DFT results

[LAK] Cd2C3 (C2/m): formation enthalpy = 0.7 eV/atom
[r2SCAN meta-GGA] ordered Cs0.5Rb0.5Mg0.5Cd0.5Sb (Pm), 2 + 2 superlattice: ρ_calc = 4.627 g cm⁻³, average nearest-neighbor distance = 3.211 Å, unit-cell parameter a = 8.877 Å, b = 4.920 Å, lattice parameter c = 9.838 Å, cell angle beta (conventional cell) = 90.02 °
[GGA-PBEsol] Sc3Ru2Fe (Cmmm): formation enthalpy = -0.3 eV/atom
[DFT-LDA] Ca2Pb2AsP (P4mm) (remark: doubtful: it includes the strain energy of another functional's geometry): formation enthalpy = -0.7 eV/atom
[rev-vdW-DF2] LiTlBr4 (C2/m): B_0 = 17 GPa
[r2SCAN meta-GGA] wolframite-type zinc molybdate: mean interatomic distance between zinc and its 6 nearest neighbouring atoms = 2.108 Å
[BEEF-vdW] SrMg2Au (Cmcm): average DOS within approximately ±0.4 eV of the Fermi level = 0.541 states/eV per atom
[MS2] Lu3AlO (Pm-3m) (remark: doubtful: it includes the strain energy of another functional's geometry): formation enthalpy = -1.4 eV/atom
[HSE06 hybrid DFT] ordered Al0.5Ga0.5Te (P4/nmm), 2 + 2 superlattice: calculated energy band gap = 0.0 eV
[GGA-PBEsol] Zr3Ta3AlIr (R32), 2 + 2 superlattice: volume = 18 Å^3/atom
[r2SCAN meta-GGA] SnMgSeTe (P6_3mc): volume = 32 Å^3/atom
[DFT-LDA] HfVSe2S2 (P3m1), 4 + 4 superlattice: magnetic moment = 0.1 μB/atom
[GGA-PBEsol] Fe2NiGa (F-43m): volume = 11 Å^3/atom [lab value: Fe2NiGa (Fm-3m): volume 12.07 Å³/atom (diffraction)]
[PET-MAD-S 1.6 (machine-learned potential)] Nb2Al3Pt3 (Pmmm), 1 + 1 superlattice: volume = 16 Å^3/atom
[r2SCAN meta-GGA] PtAuNiGa (P4/mmm), 2 + 2 superlattice (remark: doubtful: it includes the strain energy of another functional's geometry): formation enthalpy = -0.2 eV/atom
[GGA-PBEsol] GdZn2SiGe (P4/mmm), 1 + 1 superlattice: ρ_calc = 7.297 g cm⁻³, average nearest-neighbor distance = 2.592 Å, unit-cell parameter a = 4.009 Å, lattice parameter c = 11.01 Å, mean interatomic distance between germanium and its 5 nearest neighbouring atoms = 2.555 Å, mean interatomic distance between silicon and its 5 nearest neighbouring atoms = 2.458 Å
[optB88-vdW] AgAuIn4 (P-6m2), 1 + 1 superlattice: formation enthalpy = 0.0 eV/atom
[SevenNet-0 (machine-learned potential)] BaWNiAs2 (I-4m2): elastic stiffness coefficient c44 = 21.78 GPa, highest Γ-point phonon frequency of the simulation cell = 213.0 cm^-1, polycrystalline Poisson's ratio ν (Hill average) = 0.392
[GGA-PBEsol] Ta4VWMn2 (P4/mmm), 2 + 2 superlattice: volume = 15 Å^3/atom
[GGA-PBEsol] rocksalt mercuric sulfide (Fm-3m): volume = 20 Å^3/atom [lab value: HgS (F-43m): volume 25.05 Å³/atom (diffraction)]
[PBEsol+DMFT] ordered Hf0.5Ti0.5Br3 (P-31m): largest persistent d-electron local moment in the paramagnet = 1.558 μB, maximum equal-time d-shell moment = 1.902 μB
[HSE06 hybrid DFT] Ti2Si (P4/nmm): calculated energy band gap = 0.0 eV
[HSE06 hybrid DFT] ZnSe (P42/mnm): formation enthalpy = -0.8 eV/atom [lab value: ZnSe (F-43m): formation enthalpy -164 kJ/mol (experimental value from handbooks)]
[HSE06 hybrid DFT] HfZrNb4N2 (P21/m), 2 + 2 superlattice: average DOS within approximately ±0.4 eV of the Fermi level = 0.574 states/eV per atom